formula, symmetry, system, method, mean atomic volume [A^3/atom], measured
BaCu2S2, #141, -, DFT-PBEsol, 24.0, BaCu2S2 (Pnma): volume = 19.51 Å³/atom (diffraction)
PbSi4C3Ge2, Cm, -, r²SCAN+rVV10, 15.2, -
GaP2, #205, -, r²SCAN+D3(BJ)-ATM+SOC, 17.6, -
niobium monosulfide, #187, -, PET-OMAD-S (machine-learned potential), 15.2, volume = 15.55 Å³/atom (diffraction)
Cd5S2Se2Te, I-4m2, -, DFT-HSE06, 28.7, -
CdHg2SeTe2, #119, -, DFT-PBEsol, 32.6, -
Ta2MoIr, #123, -, BEEF-vdW, 16.7, -
MgPb2Se3, P-3m1, +1.2% biaxial strain in the (0001) plane, DFT (LDA), 25.2, -
ordered ZnSe0.75Te0.25, #25, -, rVV10, 24.4, -
Zr6PtIn, #200, -, HSE12, 21.2, -
Cu2ZnSiS2Te2, #5, -, PET-OMat-S (machine-learned potential), 22.4, -
rhodium, #194, under biaxial strain of +2% in the (0001) plane, GFN1-xTB (tight binding), 14.6, unstrained Rh (Fm-3m): volume = 13.75 Å³/atom (diffraction)
CaMgZn2Al, #119, -, PET-OMat-S (machine-learned potential), 21.0, -
RbBrF2, #166, under biaxial strain of -1.5% in the (0001) plane, r²SCAN+D3(BJ), 26.3, -
ordered Mo0.5W1.5Ta, #35, -, optB88-vdW, 16.7, -
HfIrAu2, P4/mmm, -, PET-OMAD-S (machine-learned potential), 16.5, -
CaCu, Cmcm, -, DFT-PBEsol, 22.8, -
MnFeCo6B4, Amm2, -, DFT-r2SCAN, 8.8, -
Z phase (NbCrN), -, uniaxially strained by +2% along [001], MACE-MPA-0 (machine-learned potential), 11.5, unstrained NbCrN (P4/nmm): volume = 11.36 Å³/atom (diffraction)
PTeS2, #1, -, HSE06+D3(BJ), 26.6, -
W2SiP, P4mm, -, r²SCAN+D3(BJ)-ATM, 13.8, -
ZrGe2O6, #162, -, DFT-PBEsol, 10.5, -
Mg5ZnTe6, #162, -, DFT (LDA), 25.3, -
TiMoN2, #141, -, DFT-r2SCAN, 9.8, -